formula	space group	system	theory	remark	result	experimental value
rhombohedral Ga$_2$NP	R3m, No. 160	(0001)-plane biaxial strain: +1.5%	HISS	-	calculated direct gap E$_g$,dir 0.184 eV; strain energy per atom 6.488 meV/atom; mean in-plane stress σ$_∥$ (positive = tensile) 4.104 GPa	-
CdIn2SnO6	R-3	-	PBEsol	-	calculated direct gap E$_g$,dir 0.896 eV	-
ZrSi3C4	R3m	on the lattice of TiSi3C4	r²SCAN	-	calculated direct gap E$_g$,dir 1.339 eV	-
tetragonal HfGeO$_4$ (hafnium germanate)	I4$_1$/amd, No. 141	at the lattice parameters of HfSiO$_4$	B1WC	-	calculated direct gap E$_g$,dir 6.682 eV	-
β-gallium monoselenide	P6$_3$/mmc, No. 194	(10-10)-plane biaxial strain: -1%	MN15-L	-	calculated direct gap E$_g$,dir 2.066 eV	unstrained GaSe (P63/mmc): smallest direct gap = 1.97 eV (powder, diffuse reflectance)
PNO2F6	C2/m	at 3 GPa	HISS	-	calculated direct gap E$_g$,dir 7.179 eV	-
alpha-AgGaO2	R-3m	-2% uniaxial strain along [0001]	HSE06	-	calculated direct gap E$_g$,dir 3.703 eV	unstrained AgGaO2 (Pna21): band gap = 2.2 eV (powder)
Ba2LaBiO6	Fm-3m	-	HSE06	-	calculated direct gap E$_g$,dir 4.054 eV	Ba2LaBiO6 (C2/m): band gap = 1.6 eV (optical absorption)
LiCd2GaS4	I-42m	on the lattice of LiZn2GaS4	AM05	-	calculated direct gap E$_g$,dir 2.403 eV	-
rhombohedral cesium potassium hydride CsKH$_2$	R3m, No. 160	-	HSE06	-	calculated direct gap E$_g$,dir 3.692 eV	-
Ga2Si2O7	Fd-3m	on the lattice of In2Si2O7	OFR2	-	calculated direct gap E$_g$,dir 1.393 eV	-
rhombohedral Zr$_3$N$_4$ (trizirconium tetranitride)	R-3m, No. 166	+1.6% (0001) biaxial strain, out-of-plane dimension fixed	evGW0@r2SCAN	-	calculated direct gap E$_g$,dir 1.654 eV	unstrained Zr3N4 (cubic Th3P4 type, I-43d): band gap = 1.6 eV (direct; spectroscopy combined with theory, soft X-ray spectroscopy)
InAl4P5	R3m	-	HSE06	-	calculated direct gap E$_g$,dir 2.818 eV; directional harmonic mean hole mass ⟨1/m$_h$*⟩⁻¹ 0.374 m₀	-
GeSi7	I-42m	+3% biaxial strain in the (001) plane, other dimensions held	HSE06	-	calculated direct gap E$_g$,dir 1.079 eV	-
Li2CaCd2Te4	C2/m	-	r²SCAN	-	calculated direct gap E$_g$,dir 1.973 eV	-
monoclinic Hg$_4$SSe$_3$	Cm, No. 8	-	revM11	-	calculated direct gap E$_g$,dir 3.857 eV	-
monoclinic barium strontium lead sulfide BaSr$_2$Pb$_3$S$_6$	C2/m, No. 12	at the lattice parameters of BaCa$_2$Pb$_3$S$_6$	r2SCAN+SOC	-	calculated direct gap E$_g$,dir 1.705 eV	-
ScIn2AlN4	R-3m	+3.6% biaxial strain in the (0001) plane, other dimensions held	DD-PBE0	-	calculated direct gap E$_g$,dir 2.168 eV	-
MgZnS2	I41/amd	-	DD-r2SCANH	-	calculated direct gap E$_g$,dir 2.674 eV	-
hexagonal CaP (calcium monophosphide)	P-6m2, No. 187	-	SCAN0	-	calculated direct gap E$_g$,dir 2.691 eV	-
trigonal cesium potassium lithium telluride CsKLi$_2$Te$_2$	P-3m1, No. 164	-	vdW-DF	-	calculated direct gap E$_g$,dir 2.398 eV	-
trigonal Al$_8$N$_5$P$_3$	P3m1, No. 156	at the lattice parameters of Ga$_8$N$_5$P$_3$	HISS	doubtful	calculated direct gap E$_g$,dir 0.325 eV	-
hexagonal LaInO$_3$ (lanthanum indium oxide)	P6$_3$/mmc, No. 194	-	PBEsol0	-	calculated direct gap E$_g$,dir 4.537 eV	-
rhombohedral MgSe (magnesium selenide)	R3m, No. 160	+2% [1-100] uniaxial strain	HSE06	-	calculated direct gap E$_g$,dir 3.555 eV	unstrained MgSe (zinc blende, F-43m): band gap = 4.05 eV (300 K)